First-principles data

MACE-MPA-0 (machine-learned potential) predicts that CoNiRu [P3m1] has a bulk modulus of 228 GPa.

PET-OMAD-S (machine-learned potential) predicts that Al6BGaP8 [P-42m] has a bulk modulus of 89 GPa.

MACE-MPA-0 (machine-learned potential) predicts that As2Pd3Se2 [C2/m] has a bulk modulus of 44 GPa.

In the lab, GeSe (Pnma) shows a bulk modulus of 37.9 GPa. PET-OMAD-S (machine-learned potential) predicts that rock-salt GeSe has a bulk modulus of 71 GPa.

DFT-PBE predicts that Ge3O8Pb [Cmmm] has a bulk modulus of 168 GPa.

DFT-PBEsol predicts that ThB2C [R-3m] has a bulk modulus of 192 GPa.

SevenNet-0 (machine-learned potential) gives AlAs5Ga5P [P3m1] a bulk modulus of 63 GPa.

MACE-MPA-0+D3(BJ) (machine-learned potential) gives GaO4PbY [I4mm] a bulk modulus of 138 GPa.

SevenNet-l3i5 (machine-learned potential) predicts that Ge3Si11 [R3m] has a bulk modulus of 86 GPa.

DFT-PBEsol gives InN6Sc4Y [Pm] a bulk modulus of 196 GPa.

GFN1-xTB (tight binding) predicts that N8PbSi5 [R-3m] (with the lattice vectors of GeSi5N8) has a bulk modulus of 274 GPa.

Experimentally, Na (Im-3m) has a bulk modulus of 6.967 GPa (bcc, 298 K, annealed). DFT-PBEsol predicts that body-centered cubic Na has a bulk modulus of 8 GPa.

MACE-MPA-0 (machine-learned potential) gives InScO3 [R-3] a bulk modulus of 162 GPa.

PET-MAD-S 1.6+D3(BJ) (machine-learned potential) predicts that Al4SSeTe2 [P3] has a bulk modulus of 24 GPa.

optB88-vdW gives AgAuTe [Cmcm] (remark: doubtful: it relaxed to a cell whose proportions differ from the given one's by over 8%) a bulk modulus of 41 GPa.

Experimentally, Au (Fm-3m) has a bulk modulus of 173.2 GPa (300 K). DFT-PBE predicts that fcc Au has a bulk modulus of 146 GPa.

SevenNet-0 (machine-learned potential) gives cubic BiLi3 [Fm-3m] a bulk modulus of 29 GPa.

MACE-MPA-0 (machine-learned potential) gives Mg2O6SnTi [R3] a bulk modulus of 153 GPa.

MACE-MPA-0 (machine-learned potential) gives C2SiTi [P3m1] a bulk modulus of 160 GPa.

SevenNet-l3i5 (machine-learned potential) predicts that AlOScSi [R-3m] has a bulk modulus of 84 GPa.

SevenNet-l3i5 (machine-learned potential) gives MoN2W [Pmc21] a bulk modulus of 332 GPa.

In the lab, NTi (Fm-3m) at ambient pressure shows a bulk modulus of 270 GPa (polycrystal, 298 K). CHGNet 0.3.0 (machine-learned potential) gives delta-NTi (under an applied pressure of 10 GPa) a bulk modulus of 320 GPa.

r2SCAN+rVV10 gives Al3NP2 [P3m1] a bulk modulus of 110 GPa.

MACE-MPA-0 (machine-learned potential) gives La2Si3N4O3 [P-421m] a bulk modulus of 158 GPa.